Compound, Space group, System, Theory, Remark, Volume [Å³ per atom], observed
HfSi2GeO8, #6, -, r2SCAN+rVV10, -, 12.7, -
Ge7C, P3m1, -, GFN1-xTB (tight binding), -, 21.5, -
hexagonal ZnTe, #186, -, MACE-MPA-0 (machine-learned potential), -, 29.9, volume = 27.59 Å³/atom (diffraction)
ZnLa4As4O, #215, -1.5% (001) biaxial strain, PBEsol, -, 24.0, -
ScHfFe4, F-43m, -1.5% biaxial strain in the (110) plane, PET-OMat-S (machine-learned potential), -, 13.8, -
titanium platinum silicide TiPt3Si4, #6, at p = 6 GPa, PBE, -, 15.0, -
Hg4SnSe4Te, R3m, -, PET-OMat-S (machine-learned potential), -, 26.1, -
NbVCN, #156, +1.5% (0001) biaxial strain, r2SCAN, -, 10.1, -
Rb-Bi compound Rb2Bi3, #69, -, PBE, -, 44.6, -
MnKGeO4, #4, -, PBE+U, -, 16.6, -
lead tin telluride PbSnTe2, #123, +0.8% [001] uniaxial strain, WC, -, 32.4, -
Ba-Hf-Al compound BaHfAl4, #216, -, MACE-MPA-0 (machine-learned potential), -, 20.7, -
Zr-Mn-Sn compound ZrMnSn2, #25, FM spin arrangement, PBE, -, 21.9, -
Ti3NiSi4, Pmc21, +0.5% biaxial strain in the (001) plane, PBE, -, 14.4, -
cobalt oxide CoO, #131, -, RPBE+U, doubtful, 12.3, CoO (Fm-3m): volume = 9.65 Å³/atom (diffraction)
monoclinic Cr3Se4, -, +1% [010] uniaxial strain, PBE, -, 20.1, -
AlAgSSe, #9, -1.5% (010) biaxial strain, MACE-MPA-0 (machine-learned potential), -, 23.3, -
β-SnTe, -, -, PET-MAD-S 1.6 (machine-learned potential), -, 32.6, volume = 31.11 Å³/atom (diffraction)
BaCl2, P-62m, -0.5% uniaxial strain along [11-20], PBEsol, -, 28.0, unstrained BaCl2 (Fm-3m): volume = 32.95 Å³/atom (diffraction)
Ti-Nb-Mo compound TiNbMo2, #44, +1.6% [100] uniaxial strain, PET-OMat-S (machine-learned potential), -, 16.6, -
Sr2ZrSnO6, P4mm, -, PBE, -, 14.2, -
TlCrV2O8, P21/m, -, PBE+U, -, 15.1, -
PbTi2SnO6, P4/mmm, at 9 GPa, SevenNet-0 (machine-learned potential), -, 11.8, -
Pt3Pd3GeSi2, P-62m, +1.2% biaxial strain in the (0001) plane, r2SCAN, -, 14.9, -
hafnium titanium silicide HfTi2Si2, #139, -, PBE, -, 16.6, -
chromium iron chloride CrFeCl4, #8, -, LDA, -, 19.1, -
hafnium zirconium titanium oxide Hf2ZrTiO8, #3, +2% (001) biaxial strain, PBEsol, -, 13.5, -
Al4As3Sb, #160, at p = 8 GPa, r2SCAN, -, 22.2, -
GaAl2As3, P3m1, +2.4% biaxial strain in the (0001) plane, GFN1-xTB (tight binding), -, 23.2, -
Si3As4, #159, -3.6% (0001) biaxial strain, r2SCAN, -, 22.1, -
fcc Sb, Fm-3m, -, r2SCAN, -, 27.0, volume = 24.49 Å³/atom (diffraction)
β-Sn, #141, -, PBEsol, -, 26.9, "volume = 27.06 Å³/atom (298 K, diffraction)"